* LuTe3 [#63], spin-orbit: if heavy: the Boltzmann equation for a metal (on r²SCAN's electron-phonon coupling, with PBEsol's spin-orbit correction) intrinsic (phonon-limited) resistivity ρe-ph at T = 300 K (r²SCAN plus SOC correction, if any) 28.09 μΩ-cm, ρph(300 K) along the most conductive axis 17.67 μΩ-cm, electrical resistivity anisotropy ratio (max/min) 361.61, electron mean free path λ at 300 K (r2SCAN, with any SOC correction) 7.5 nm, Drude relaxation time at 300 K (r2SCAN, with any spin-orbit correction) 5.1 fs, r2SCAN resistivity of a square wire of width 8 nm at 300 K, including any spin-orbit correction 33.3 μΩ-cm
* Ni6PtO8 [Fm-3m]: r²SCAN+U computed minimum direct band gap 3.01 eV
* Tl3AsSe3 [P213], (310) surface: r²SCAN+rVV10 (remark: perhaps lowered by a distortion) surface energy γ 0.37 J m⁻²
* Na3BSe3 [#14]: HSE06 formation energy from the elements -0.88 eV per atom
* Pt2VO6 [#10], temperature: 300: HSE06 HSE06-BTE ratio of four-phonon to total scattering for heat-conducting modes at T = 300 K 3.7 %, cutoff MFP giving half of the total lattice thermal conductivity at 300 K by the BTE with the HSE06 hybrid functional 99.4 nm
* MnP-type NiSi: r2SCAN shear modulus 93 GPa, elastic modulus (E) 239 GPa [experimental value: NiSi (Pnma): Young's modulus 132 GPa (average in polycrystalline thin film)]
* CaCo5O10 [#2]: r²SCAN+U ρ 4.42 g/cm^3, decomposition energy ΔEd (compound minus competing phases) 68 meV per atom
* Ti2BeB3 [#191], spin-orbit: if heavy: r2SCAN r2SCAN resistivity of a square wire of width 8 nm at 300 K, including any spin-orbit correction 22.0 μΩ-cm
* V2NS [#194]: r2SCAN ρ 5.25 g/cm^3, cohesive energy per atom 5.42 eV per atom, DOS at EF 0.666 per eV per atom
* Li2Zr3N4 [P63/mmc]: r2SCAN net spin moment 0.00 μ_B/atom
* AuZn2InSb8 [#4]: r2SCAN bulk elastic modulus 44 GPa
* WTeSe [#187], carriers: holes: full matrix elements in PBEsol, on HSE06's bands hole mobility μh (full matrix elements) 980 cm² V⁻¹ s⁻¹
* Dy2Se3 [#62]: r2SCAN (remark: 4f moments left out) net spin moment 0.00 μ_B/atom
* Y2Ge2O7 [#12]: r2SCAN volume 14.1 Å^3/atom [experimental value: Y2Ge2O7 (P43212): volume 13.01 Å³/atom (295 K, diffraction)]
* CaY3Te3I2 [#156]: r²SCAN+rVV10 formation energy from the elements -1.62 eV per atom
* TiFeRhAl [#216]: r2SCAN formation energy from the elements -0.73 eV per atom
* Zr3BeSiB4 [P-6]: r2SCAN bulk elastic modulus 199 GPa
* SbAs9Cl26 [#1]: rev-vdW-DF2 formation energy from the elements -0.80 eV per atom
* Na2MgSn [#194], temperature: 600, bands: hse06, carriers: holes, doping: 19: strained cells' levels (r²SCAN, without spin-orbit coupling) deformation potential constant for holes 1.8 eV
* Ba4LaO5 [I4], (100) surface: r2SCAN surface energy γ 0.52 J m⁻²
* PbCu2O2 [C2/c], temperature: 300: Boltzmann equation in PET-MAD, on a structure that the potential relaxed and DFT didn't MLIP-BTE fraction of phonon thermal conductivity arising from intermode tunneling at 300 K 4.88 %, four-phonon scattering fraction for heat-carrying phonons at 300 K (BTE, MLIP) 18.6 %, cutoff MFP giving half of the total lattice thermal conductivity at 300 K by the BTE with a machine-learned force field 19.5 nm, lattice thermal conductivity along the a axis at 300 K from the Boltzmann transport equation with a machine learning interatomic potential 2.67 W m-1 K-1, MLIP-based phonon thermal conductivity in the b direction at 300 K from Boltzmann transport theory 2.91 W m-1 K-1, κL along c at 300 K (MLIP-BTE) 3.37 W m-1 K-1
* (010)-oriented In3AsS3 surface [#8]: r²SCAN+rVV10 VBM depth below vacuum 5.88 eV
* Mg3TiO3N [P4/mmm]: r2SCAN bulk elastic modulus 191 GPa
* Ra2AuP [#225], temperature: 600, bands: hse06, carriers: electrons, doping: 19: strained cells' stresses (r²SCAN+rVV10) longitudinal modulus M passed to AMSET 72 GPa
* Ir2Si [#225], spin-orbit: if heavy: the bands' velocities (r²SCAN, with PBEsol's spin-orbit correction) bare plasma frequency from the r2SCAN functional, after any correction for spin-orbit effects 8.29 eV
* TlEr2W2O8(AsO4) [#15]: PBE0 ε_inf 2.78, wavenumber of the lowest optical phonon at the Γ point 10 cm^-1, highest zone-centre vibrational frequency including the LO shift 1024 cm^-1
* ordered WGe0.25Si1.75 [#99]: r2SCAN bulk elastic modulus 228 GPa
* (010)-oriented MgAl2Nb4O10 surface [#58]: r2SCAN surface energy γ 1.44 J m⁻²
* beta-BeCl2: r²SCAN+rVV10 bulk elastic modulus 15 GPa
* CuGe2O5 [#26]: HSE06 computed minimum direct band gap 4.19 eV, ρ 4.21 g/cm^3, decomposition energy ΔEd (compound minus competing phases) 33 meV per atom
* Ca4TlPb3 [#139]: r2SCAN formation energy from the elements -0.61 eV per atom
* ScNb2MoC3H [#160], spin-orbit: if heavy: r²SCAN with the coupling to phonons γ (r2SCAN, with SOC correction if any) 9.94 mJ/(mol K²)